{"compound": "AlInO₃", "space_group": "R3c, No. 161", "method": "MACE-MPA-0+D3(BJ) (machine-learned potential)", "volume per atom [Å³/atom]": 10.3}
{"compound": "monoclinic NbTe2", "space_group": "C2/m", "method": "PBE", "volume per atom [Å³/atom]": 27.1, "experimental value": "volume 26.20 Å³/atom (diffraction)"}
{"compound": "CdCo₂O₄ spinel", "method": "PBE", "volume per atom [Å³/atom]": 10.7}
{"compound": "MnBi₂Se₂Te₂", "space_group": "R3̄m, No. 166", "method": "PBE+D3(BJ)", "volume per atom [Å³/atom]": 28.0}
{"compound": "ordered Hf₀.₂₅Zr₀.₅Ti₀.₂₅O₂", "space_group": "I4̄2m, No. 121", "method": "PBE", "volume per atom [Å³/atom]": 11.2}
{"compound": "Ag", "method": "PBE", "volume per atom [Å³/atom]": 17.8, "experimental value": "volume 17.05 Å³/atom (293 K, diffraction)"}
{"compound": "NiIn4", "space_group": "Ccce", "method": "PBE", "volume per atom [Å³/atom]": 23.5}
{"compound": "ordered Hf₀.₅Ti₀.₅VO₄", "space_group": "Pm, No. 6", "method": "PBEsol", "volume per atom [Å³/atom]": 16.6}